vdW-DF-cx predicts that a sheet of trigonal WSSe in P3m1 (2 layers) (remark: doubtful) has an electron affinity of 4.58 eV. PET-OMat-S (machine-learned potential) gives hexagonal close-packed lanthanum a volume of 37.7 Å³ per atom. In experiments on La (Fm-3m), the volume is 37.03 Å³/atom (diffraction). LDA predicts that a (101)-oriented tetragonal PdNi2 surface in I4/mmm (12.9 Å film) has a net magnetic moment of 0.57 μB per atom. PBEsol gives a (100)-oriented orthorhombic tantalum pentoxide surface in Cmmm (7.7 Å film) (remark: doubtful: it includes the strain energy of another functional's geometry) a surface energy of 0.72 J/m². PBEsol gives a (0001)-oriented trigonal Ni2In3 surface in P-3m1 (5.3 Å film) a work function of 4.34 eV. MACE-MPA-0 (machine-learned potential) gives the (0001) surface of hcp Co in P63/mmc (18.1 Å film) a surface energy of 2.27 J/m². Measurements on Co (β (HCP), P63/mmc) find a mean surface energy of 2.1 J/m². PBEsol gives a neutral nitrogen monovacancy (V_N) (site 5 of 5) in monoclinic Al2B3N5 in Cm (30-atom cell) a calculated widest gap near the Fermi level of 1.122 eV and a calculated gap between filled and empty levels of 0.185 eV. PBEsol predicts that a (11-20) film of CoCu (about 7 Å thick, with Ni for the outermost Co) has a net magnetic moment of 0.63 μB per atom.